DFT results

1. ScCsS$_2$ [C2/c, no. 15]: r²SCAN one-third of the trace of the high-frequency dielectric tensor 3.362, mean long-wavelength refractive index 1.833
2. Cd$_4$SeS$_3$ [Amm2, no. 38]: PBEsol (remark: doubtful) one-third of the trace of the high-frequency dielectric tensor 6.279, mean long-wavelength refractive index 2.506; vs observed: CdSe0.25S0.75 (alloy, P63mc): refractive index = 2.32 (film, transmission)
3. PdZrBa$_2$O$_6$ [Fm-3m, no. 225]: PBEsol (remark: doubtful) one-third of the trace of the high-frequency dielectric tensor 7.004, average lattice thermal conductivity at 300 K 8.088 W m⁻¹ K⁻¹, Tr(κ$_L$)/3 at 300 K with zero isotopic mass variance 8.173 W m⁻¹ K⁻¹, mean long-wavelength refractive index 2.647
4. Cs$_3$HF$_2$ [P-3m1, no. 164]: PBEsol one-third of the trace of the high-frequency dielectric tensor 2.668, mean long-wavelength refractive index 1.633, birefringence (n$_e$ − n$_o$) -0.002
5. Pb$_2$ScNaO$_6$ [R3, no. 146]: PBEsol (remark: doubtful) one-third of the trace of the high-frequency dielectric tensor 6.369, mean long-wavelength refractive index 2.524
6. HgZnO$_2$ [C2/c, no. 15], (001)-plane biaxial strain: -3%: PBEsol (remark: doubtful) one-third of the trace of the high-frequency dielectric tensor 7.192, mean long-wavelength refractive index 2.682
7. Cs$_2$SI$_3$ClBr$_2$ [Fmm2, no. 42]: PBEsol (remark: doubtful) one-third of the trace of the high-frequency dielectric tensor 6.004, mean long-wavelength refractive index 2.450
8. Pd$_2$K$_4$TeSe$_3$ [Cm, no. 8]: PBEsol (remark: doubtful) one-third of the trace of the high-frequency dielectric tensor 7.107, mean long-wavelength refractive index 2.666
9. SrSiAsP [I2$_1$2$_1$2$_1$, no. 24]: PBEsol (remark: doubtful) one-third of the trace of the high-frequency dielectric tensor 10.82, mean long-wavelength refractive index 3.290
10. Ba2BeN2 [I4/mmm], +0.75% uniaxial strain along [100]: r²SCAN (remark: doubtful) one-third of the trace of the high-frequency dielectric tensor 5.746, mean long-wavelength refractive index 2.397
11. Sr2GaBiO6 [C2/m]: HLE16 (remark: doubtful) one-third of the trace of the high-frequency dielectric tensor 5.352, mean long-wavelength refractive index 2.313
12. Zn$_2$Pb$_2$MgSe$_5$ [I-4m2, no. 119]: PBEsol (remark: doubtful) one-third of the trace of the high-frequency dielectric tensor 8.080, mean long-wavelength refractive index 2.842